Calculated properties

MACE-MPA-0 (machine-learned potential) run on In2GaAlO4 (P-31m) finished: mean atomic volume = 12.9 Å³ per atom
DFT (PBE) run on Au7LiO4 (C2/m, monoclinic) finished: direction-averaged hole mass mh (harmonic mean) = 0.253 m₀
PET-OMat-S (machine-learned potential) run on BeCo2Si (Fm-3m, cubic) finished: mean atomic volume = 9.6 Å³ per atom
PET-OMAD-S (machine-learned potential) run on PtTe2 (P-3m1) (remark: doubtful: it includes the strain energy of another functional's geometry) finished: E_form = -0.38 eV per atom [lab value: formation enthalpy = -14 kcal/mol (298 K)]
r2SCAN meta-GGA run on Mo2N4WZr (P2/m, monoclinic), +1.5% axial strain in the [010] direction finished: mean atomic volume = 10.6 Å³ per atom
DFT (PBEsol) run on C5Hf4W (R-3m, rhombohedral) finished: E_form = -0.83 eV per atom
r2SCAN+D3(BJ)+SOC run on Br3Cs2F3Pt (Fmm2, orthorhombic) (remark: doubtful: it includes the strain energy of another functional's geometry) finished: E_form = -1.85 eV per atom
DFT (PBEsol) run on AsNb (I41md, tetragonal) (remark: without LO-TO splitting) finished: top zone-centre optical mode = 272 cm-1 [lab value: highest zone-centre phonon = 268.2 cm⁻¹ (non-centrosymmetric body-centred tetragonal (AsNb type), single crystal, 300 K, polarized micro-Raman)]
HSE06 hybrid DFT run on InVO3 (Pnma) finished: maximum local spin moment = 1.527 Bohr magnetons
PET-OMat-S+D3(BJ) (machine-learned potential) run on C3N8Si3 (R3, rhombohedral) finished: elastic constant C44 = 126.5 GPa
PET-OMat-S (machine-learned potential) run on C4HfY (Pmmm, orthorhombic), +1% isotropic strain within the (001) plane finished: mean atomic volume = 10.6 Å³ per atom
PET-OMat-S (machine-learned potential) run on N3W2Zr (I4/mmm, tetragonal) finished: lowest optical-branch frequency at the BZ center (negative for an imaginary mode) = -68.66 cm-1
LDA (VWN) run on D023 ZrAl3 (I4/mmm) finished: electronic DOS in a window of about ±0.2 eV centered on the Fermi energy = 0.273 states/eV per atom
PW91 run on ScBiFe2O6 (R3) finished: net magnetic moment μ = 0.60 μ_B/atom
MACE-MPA-0 (machine-learned potential) run on C2PbSi (P-4m2, tetragonal) finished: mean atomic volume = 14.5 Å³ per atom
revPBE run on hexagonal CdTe finished: mean atomic volume = 37.7 Å³ per atom [lab value: CdTe (F-43m): volume = 34.01 Å³/atom (diffraction)]
DFT (PBE) run on AgCl (Pm-3m, cubic) finished: E_form = -0.30 eV per atom [lab value: AgCl (Fm-3m): formation enthalpy = -127.1 kJ/mol (298 K)]
r2SCAN meta-GGA run on CoNi3Si8 (Pmmm, orthorhombic), ε_biax = +1.5% in the (001) plane, all other strains zero finished: average nearest-neighbor distance = 2.319 Å, min. Ni–1NN distance = 2.324 Å, distance from Ni to its farthest first-shell neighbor = 2.352 Å
r2SCAN meta-GGA run on ordered SnSe0.5Te0.5 (P4/mmm, tetragonal), constrained to the Ge2SeTe lattice (remark: without LO-TO splitting) finished: top zone-centre optical mode = 158 cm-1
HSE06 hybrid DFT run on ordered Hf0.25Ti0.75O2 (C2/m, monoclinic), +3% isotropic strain within the (100) plane finished: calculated smallest valence-to-conduction band gap at the same k-point = 3.441 eV
r2SCAN meta-GGA run on CGe (Pm, monoclinic) finished: mean atomic volume = 12.5 Å³ per atom
PBE+D3(BJ) run on NiO2 (R-3m), -1.2% biaxial strain in the (0001) plane finished: direction-averaged hole mass mh (harmonic mean) = 3.479 m₀, energy difference ΔE with respect to the unstrained lattice = 3.861 meV/atom, average in-plane stress (tensile positive) = -4.495 GPa
Stillinger-Weber (force field) run on ordered Cd0.5Zn0.5S (R3m, rhombohedral) finished: lowest optical-branch frequency at the BZ center (negative for an imaginary mode) = 98.42 cm-1
DFT (PBEsol) run on HfLa2O6Pb (R-3, rhombohedral), P = 1.5 GPa finished: mean atomic volume = 15.7 Å³ per atom